TiMoCN (I4̄m2), on the lattice of TiNbCN
functional: r2SCAN
nearest-neighbor distance averaged over all atoms: 2.154 Å
mean bond length between the Mo site and its 6 nearest neighbours: 2.197 Å

YSc₃In₂N₆ (P3m1)
functional: HISS
calculated Eg: 2.06 eV

β-digallium triselenide
functional: HSE06
volume per atom: 25.4 Å³/atom
observed: volume = 24.56 Å³/atom (diffraction)

lime (CaO)
functional: LDA
volume per atom: 13.0 Å³/atom
observed: volume = 13.94 Å³/atom (298 K, diffraction)

Cs2Na2SeTe (P4mm)
functional: PBEsol
lowest zone-center optical phonon frequency (negative if imaginary): 43.91 cm^-1
ε∞ (isotropic average): 4.374
long-wavelength index of refraction (isotropic average): 2.091
refractive index difference ne − no: -0.020

TaNbSb2O10 (Amm2)
functional: HSE06
lowest zone-center optical phonon frequency (negative if imaginary): 71.46 cm^-1

manganese(II) sulfide (MnS) (I4̄m2)
functional: r2SCAN
volume per atom: 21.3 Å³/atom
observed: MnS (F-43m): volume = 21.95 Å³/atom (diffraction)

PbGeSiN₄ (Imma)
functional: PET-OMat-S (machine-learned potential)
lowest zone-center optical phonon frequency (negative if imaginary): 45.37 cm^-1
mean κ_lat (T = 300 K): 5.797 W m-1 K-1
direction-averaged lattice contribution to the thermal conductivity at 300 K with every element isotopically pure: 5.839 W m-1 K-1

Ta₂Ag (I4/mmm)
functional: PET-OMAD-S (machine-learned potential)
E_form: 0.17 eV per atom

Ba₂PtO₄ (Pbam)
functional: optB86b-vdW
E_form: -1.97 eV per atom

CaYSe2 (R-3m)
functional: r2SCAN
ρ(300 K): 28.3 micro-ohm cm

SnSb4Se7 (P-3m1)
functional: rVV10
volume per atom: 28.2 Å³/atom

BaSrLu₂Se₆ (Cm)
functional: MACE-MPA-0+D3(BJ) (machine-learned potential)
E_form: -1.71 eV per atom

K₂Sr₂AsP (P4̄m2), on the lattice of K2Ba2AsP
functional: PBEsol
calculated Eg: 0.91 eV

tungsten diarsenide (WAs₂) (C2/m)
functional: r2SCAN
density of states within about 0.2 eV of the Fermi energy: 0.357 states/eV per atom

PbFeO3 (Pm-3m)
functional: HSE12
volume per atom: 11.6 Å³/atom

Na₂PdS₂ (Immm)
functional: r²SCAN+D3(BJ)
lowest zone-center optical phonon frequency (negative if imaginary): 106.0 cm^-1
ε∞ (isotropic average): 6.335
long-wavelength index of refraction (isotropic average): 2.517

Sr₂Pd₃In (R3̄m)
functional: r2SCAN
density of states within about 0.2 eV of the Fermi energy: 0.413 states/eV per atom

Ga₂AlP₂Bi (Imm2)
functional: BEEF-vdW
calculated Eg: 0.00 eV

Tm₂In (P6₃/mmc)
functional: PBEsol
calculated Eg: 0.00 eV

Bi2P2Te4IBr3 (Cm)
functional: rVV10
E_form: -0.36 eV per atom

TiRhCu2 (I4/mmm)
functional: HSE06
density of states within about 0.2 eV of the Fermi energy: 0.307 states/eV per atom
mean Fermi speed: 5.064 10⁵ m/s

K₃AlGa₂O₆ (C2/m)
functional: PBEsol
remark: doubtful
hole effective mass mh* harmonically averaged over directions: 1.632 m_e

Mg₅HgO₆ (C2/m)
functional: r²SCAN+D3(BJ)-ATM
volume per atom: 10.2 Å³/atom

Ba₄Zn₂Sb₃P (Cm)
functional: EV93
average electron effective mass: 0.76 m_e

Sc₅Rh (C2/m)
functional: PET-MAD-S 1.6 (machine-learned potential)
E_form: -0.35 eV per atom

ScAl2N3 (Imm2)
functional: PBEsol
bulk elastic modulus: 179 GPa

Y5InN6 (P2/m)
functional: TASK
calculated min. direct gap: 1.609 eV

Mg₂AuCu (P4/mmm)
functional: PET-OMAD-S (machine-learned potential)
E_form: -0.33 eV per atom

Pd₃Au (I4/mmm), -1.5% biaxial strain in the (100) plane
functional: PET-OMat-S (machine-learned potential)
lowest zone-center optical phonon frequency (negative if imaginary): 119.1 cm^-1

BaEu₄Sc (P4/mmm)
functional: PBEsol
net magnetization: 4.92 μ_B/atom

Ag₂LiRhH₆ (P3̄m1)
functional: r²SCAN+D3(BJ)-ATM
total (electronic + ionic) dielectric constant: 10.6